Computed values

Task: estimate the DFT (LDA) result for GaAl2As3 (P3m1) (+2% biaxial strain in the (11-20) plane).
Answer: theoretical Eg^dir 0.735 eV

Task: estimate the DFT-r2SCAN result for hexagonal La2O3 (P-3m1).
Answer: theoretical Eg^dir 4.364 eV
Experimentally, La2O3 (C-form, Ia-3) has an optical gap of 5.6 eV (film, onset of strong absorption, UV absorption edge).

Task: estimate the TASK result for HgZnS2 (P3m1) (+1% biaxial strain in the (10-10) plane, other dimensions held).
Answer: theoretical Eg^dir 1.601 eV

Q: What does DFT-r2SCAN give for CaMgF4 (P4/mmm)?
A: The theoretical Eg^dir is 7.195 eV.

Q: What does HSE06@PBE give for Mg2ZnO3 (P-6m2) (+1% biaxial strain in the (0001) plane, other dimensions held)?
A: The theoretical Eg^dir is 4.185 eV.

Q: What does optB88-vdW give for Sn2Pt2S7Se (Cm)?
A: The theoretical Eg^dir is 1.383 eV.

Q: What does DFT-PBE give for Li2TaNbO6 (R-3) (-4.5% biaxial strain in the (0001) plane)?
A: The theoretical Eg^dir is 3.039 eV.

Q: What does PBE+D4 give for rock-salt rubidium fluoride (Fm-3m) (-3% biaxial strain in the (110) plane)?
A: The theoretical Eg^dir is 5.651 eV.
Experimentally, unstrained RbF (rock salt, Fm-3m) has a band gap of 10.3 eV (mostly low-temperature values).

Task: estimate the DFT-PBE result for CSn3O8 (R3m).
Answer: theoretical Eg^dir 0.453 eV

Q: What does PBE+D3(BJ) give for InGaSSe (R3m) (+1.6% biaxial strain in the (0001) plane, other dimensions held)?
A: The theoretical Eg^dir is 0.497 eV.

Q: What does HSE03 give for lanthanum aluminium oxide (P3m1)?
A: The theoretical Eg^dir is 3.938 eV.
In experiments on LaAlO3 (R-3c), the band gap is 5.6 eV (single crystal, optical measurement).

Task: estimate the DFT-PBEsol result for alumotantite (aluminum orthotantalate).
Answer: theoretical Eg^dir 3.408 eV

Task: estimate the DFT-PBE result for TiVO3 (R-3).
Answer: theoretical Eg^dir 0.487 eV

Task: estimate the DFT-HSE06 result for PbHg4SeTe4 (R3m).
Answer: theoretical Eg^dir 0.173 eV

Q: What does DFT-PBE give for Sb2S3 (R-3m) (+2.4% biaxial strain in the (0001) plane, other dimensions held)?
A: The theoretical Eg^dir is 0.263 eV.
In the lab, unstrained Sb2S3 (Pnma) shows a smallest direct gap of 1.72 eV (single crystal, optical absorption).

Q: What does DFT-HSE06 give for K2Ag2SeTe (P4mm) (-1% biaxial strain in the (001) plane)?
A: The theoretical Eg^dir is 1.232 eV.

Task: estimate the PBE+D3(BJ) result for WMo3S4Se4 (P3m1) (-1.5% uniaxial strain along [11-20]).
Answer: theoretical Eg^dir 1.100 eV

Task: estimate the DFT-r2SCAN result for NaLiGa2Se4 (C2221) (on the lattice of NaLiAl2Se4).
Answer: theoretical Eg^dir 2.466 eV

Task: estimate the rSCAN result for pyrite-type magnesium ditelluride (+1.5% biaxial strain in the (111) plane, other dimensions held).
Answer: theoretical Eg^dir 1.391 eV

Q: What does DFT-PBEsol give for HfZr3Se8 (Amm2)?
A: The theoretical Eg^dir is 0.358 eV.

Q: What does HSE06@PBE give for SnGe2SiO8 (P2/m) (-0.5% biaxial strain in the (001) plane)?
A: The theoretical Eg^dir is 3.668 eV.

Task: estimate the optB88-vdW result for WMo3Te8 (Imm2).
Answer: theoretical Eg^dir 0.912 eV

Q: What does optB88-vdW give for BST 50/50 (P4/mmm) (+0.75% biaxial strain in the (001) plane)?
A: The theoretical Eg^dir is 1.967 eV.
When BaSrTi2O6 (alloy, Pm-3m) is measured, the smallest direct gap is 3.96 eV (film, optical transmittance).

Task: estimate the HSE06@PBE result for corundum (aluminum(III) oxide) (at 15 GPa).
Answer: theoretical Eg^dir 8.704 eV
When Al2O3 (hR10, R-3c) at ambient pressure is measured, the band gap is 8.7 eV (ceramic, >99% purity).

Task: estimate the PBEsol+D4 result for CaC2-type strontium acetylide.
Answer: theoretical Eg^dir 2.231 eV

Q: What does DFT-PBEsol give for MgZnO2 (P4/mmm)?
A: The theoretical Eg^dir is 2.879 eV.
When MgZnO2 (alloy, P63mc) is measured, the band gap is 4.5 eV (film).

Task: estimate the HSE06@PBE result for Ga3Al3As5Sb (Cm) (+1% biaxial strain in the (001) plane).
Answer: theoretical Eg^dir 1.204 eV

Task: estimate the vdW-DF-C09 result for SnMoS4 (P-6m2) (remark: doubtful: the gap is so narrow that the bands may be crossed or inverted).
Answer: theoretical Eg^dir 1.145 eV

Task: estimate the DFT-HSE06 result for K2TaNbO6 (R3m) (-1.5% biaxial strain in the (0001) plane).
Answer: theoretical Eg^dir 3.539 eV

Task: estimate the HSE06@PBE result for Cs2Ge2Cl3Br3 (P4mm).
Answer: theoretical Eg^dir 1.025 eV

Task: estimate the DFT-PBE result for Hf3GeO8 (Pmm2) (on the lattice of Hf3ZrO8).
Answer: theoretical Eg^dir 1.521 eV

Task: estimate the DFT-PBEsol result for Ca2TiSnO6 (P4/mmm) (at 9 GPa).
Answer: theoretical Eg^dir 2.546 eV